DFT (r2SCAN) gives SnBe2GeAs4 (space group I-4) a unit-cell parameter a of 5.515 Å and a length of lattice vector c of 11.06 Å. PBEsol+SOC predicts that PdTb2BaO5 (space group P4/mbm) (remark: doubtful) has a largest local magnetic moment (spin contribution) of 5.737 μ_B and a highest atom-resolved orbital moment m_L in absolute value of 1.528 μ_B. r²SCAN+D3(BJ) gives a carbon-for-gallium substitution (site 2 of 2) in Ga4CaO7 (space group C2/c) (1 out of 8) a net spin magnetization integrated over the cell of 1 μ_B and a largest local magnetic moment (spin contribution) of 0.141 μ_B. DFT (r2SCAN) gives a slab cut parallel to the (10-10) plane of Pd5Mo (film thickness ca. 8 Å, Miller–Bravais indices {11-20} in the underlying hexagonal lattice) a work function of 4.74 eV. DFT (r2SCAN) predicts that phi-In2Ag (space group I4/mcm) has a unit-cell parameter a of 6.832 Å and a length of lattice vector c of 5.791 Å. Measurements on it find a = 6.881, c = 5.62 Å (diffraction). DFT-PBEsol predicts that Mg2K2Si2O7 (space group P-31m) has a calculated band gap of 5.08 eV. v2-sregTM gives ZrHf3N4 (space group P-6m2) a DOS within ~0.4 eV of E_F of 0.247 states/eV per atom. hybrid DFT (HSE06) gives GaCr2C (space group R3m) (remark: doubtful: it includes the strain energy of another functional's geometry) a formation energy from the elements of 0.37 eV/atom. DFT-PBEsol predicts that BaCdOPo (space group P63mc) has an atomic volume of 28.6 A^3/atom. vdW-DF3-opt1 predicts that CuAuSi (space group F-43m) has a lowest q = 0 optical phonon frequency ν_opt (minus sign if imaginary) of 127.4 cm^-1. hybrid DFT (HSE06) predicts that a neutral ruthenium self-interstitial in Ru3TaB (space group Pm-3m) (vs. pure elements, 40 atoms/cell) (remark: doubtful: it includes the strain energy of another functional's geometry) has a defect formation enthalpy ΔH_f of 3.75 eV. hybrid DFT (HSE06) gives the (100) surface of CrB-type VB (film thickness 9.0 Å) a calculated band gap of 0.00 eV. As measured, bulk VB (Cmcm) has a band gap of 0 eV (metallic, no gap).